DFT-r2SCAN run on AgInTe2 in I-42d finished: formation energy = -0.38 eV per atom; vs lab value: formation enthalpy -115 kJ/mol (at 298 K, by electromotive force measurements)